First-principles data

Crystal  Space group  System  Theory  Remark  Result  measured
SiP  -  neutral V_P in a sheet, simulation box of 64 atoms  TASK  -  E_vac − EF 5.33 eV  -
tetragonal Ti2Pd2GaSb  I-42d  -  N12  -  theoretical direct band gap 0.499 eV  -
cubic AuAl7  Fm-3m  neutral V_Au, simulation box of 64 atoms  HSE  -  density of electronic states g(E) within roughly 0.4 eV on either side of the Fermi level 0.305 states/eV per atom  -
Bi2Pd  Pa-3  Sn substituting for Bi, 1 in 16  HSE  -  density of electronic states g(E) within roughly 0.4 eV on either side of the Fermi level 0.391 states/eV per atom  -
Al2SiO5  Cmcm  -  HSE  -  theoretical energy gap 7.71 eV  Al2SiO5 (Pnma): band gap = 9.1 eV (single crystal, XPS valence edge plus core-level electron energy loss onset)
orthorhombic Ca2Al3  Fdd2  -  GGA-PBEsol  -  compression modulus 47 GPa  -
Ru2Ni  Cmcm  -  PET-OMat-S (machine-learned potential)  without LO-TO splitting  highest-frequency Γ mode without LO–TO splitting 259 cm^-1  -
(001)-oriented orthorhombic Ba3Sr surface  Cmcm  6.8-Å-thick slab  r²SCAN  -  density of electronic states g(E) within roughly 0.2 eV on either side of the Fermi level 1.298 states/eV per atom  -
tetragonal MnFeAl  P4/nmm  -  PBEsol+DMFT  -  maximum dynamically screened moment of a d shell in the paramagnetic state 1.011 μ_B; largest instantaneous d-shell moment m_inst 2.034 μ_B; quasiparticle mass enhancement 2.111  -
CuC4N2H4Cl2  -  Cd substituting for Cu in a sheet, 1 in 4  HSEsol  -  VBM depth below vacuum 6.80 eV  -
trigonal Mg4Zn4S7Se  P3m1  Bi_Zn (site 4 of 4), site fraction 1/12  PBEsol0  doubtful  theoretical largest Eg near the Fermi energy 1.873 eV  -
(10-10)-oriented trigonal Mg2MnPd3 surface  P-3m1  7.6-Å-thick slab  r²SCAN  not the ground state  density of electronic states g(E) within roughly 0.2 eV on either side of the Fermi level 0.384 states/eV per atom; spin polarization near EF -9.54 %  -
tetragonal GaAl3N4  I-42m  neutral V_Al (site 1 of 2), simulation box of 40 atoms  HSE  -  theoretical largest Eg near the Fermi energy 2.339 eV; theoretical E_gap (HOMO-LUMO) 1.358 eV; total spin moment per cell 3 μ_B; highest spin magnetic moment among all atomic sites 0.544 μ_B  GaAl3N4 (alloy, P63mc): band gap = 5.2 eV (film, doped, 295 K, photoluminescence)
monoclinic Zr7TaC4N4  Pm  Hf_Zr (site 5 of 7), 14.3% Hf doping  BEEF-vdW  -  density of electronic states g(E) within roughly 0.4 eV on either side of the Fermi level 0.317 states/eV per atom  -
MgZrRhIn  F-43m  (110) surface, 4.6 Å film  vdW-DF-C09  doubtful: it includes the strain energy of another functional's geometry  surface energy per unit area 1.59 J/m^2  -
trigonal HgZn3S3Te  P3m1  Se_Te, site fraction 1/4  HSE12s  -  theoretical largest Eg near the Fermi energy 1.031 eV; theoretical E_gap (HOMO-LUMO) 1.031 eV  -
cubic TaNbMoRh  F-43m  -  HSE  -  density of electronic states g(E) within roughly 0.4 eV on either side of the Fermi level 0.733 states/eV per atom  -
tetragonal LaYRh4Si4  P4/mmm  neutral Rh_La, 40-atom supercell, referenced to the pure elements  r²SCAN-L  doubtful: it includes the strain energy of another functional's geometry  formation enthalpy 2.79 eV  -
(010)-oriented orthorhombic RbNa5As2 surface  Immm  13.4-Å-thick slab  TASK  -  VBM depth below vacuum 2.17 eV  -
orthorhombic NaLiH2Se2  Pnn2  -  HSE  -  theoretical energy gap 3.79 eV  -
monoclinic Sn4Si4CGe7  Cm  -  PET-OMAD-S+D3(BJ) (machine-learned potential)  -  compression modulus 70 GPa  -
monoclinic Cd3S2O  Cc  -  optB88-vdW  doubtful: it includes the strain energy of another functional's geometry  mixing enthalpy with respect to P63mc CdO and P63mc CdS 23.62 meV/atom  -
Rh4Al  I4/m  (110) surface, 16.9 Å film  EV93  -  E_vac − EF 4.10 eV  -
orthorhombic CrMoC  Ima2  -  r²SCAN  -  volume per atom 10.4 Å^3/atom  -
zeta-Nb2O5  -  Y_Nb, 12.5% Y doping  r²SCAN  -  total spin moment per cell 2 μ_B; highest spin magnetic moment among all atomic sites 0.665 μ_B  -
BaNb7O9  P4/mmm  Ga substituting for Nb (site 3 of 3), 1 in 14  HSE  -  density of electronic states g(E) within roughly 0.4 eV on either side of the Fermi level 0.148 states/eV per atom  -
(010)-oriented orthorhombic K2PdF3Br surface  Amm2  14.8-Å-thick slab  r²SCAN  -  surface energy per unit area 0.41 J/m^2  -
(101)-oriented tetragonal Ta3B2 surface  P4/mbm  7.2-Å-thick slab  HSE12s  doubtful: it includes the strain energy of another functional's geometry  surface energy per unit area 4.02 J/m^2  -
CoSn2  I4/mcm  Au substituting for Co, 1 in 8  PET-OMat-S (machine-learned potential)  -  energy of substitution 0.20 eV  -
AuN2Te  P-1  -  LDA  doubtful: it includes the strain energy of another functional's geometry  formation energy per atom 0.06 eV per atom  -
AgAlTe2  I-42d  -  BEEF-vdW  -  compression modulus 39 GPa  -
(110)-oriented monoclinic SnGe2Si2 surface  C2/m  H-passivated thin film, t = 8.0 Å  N12  -  E_vac − E_CBM 2.97 eV  -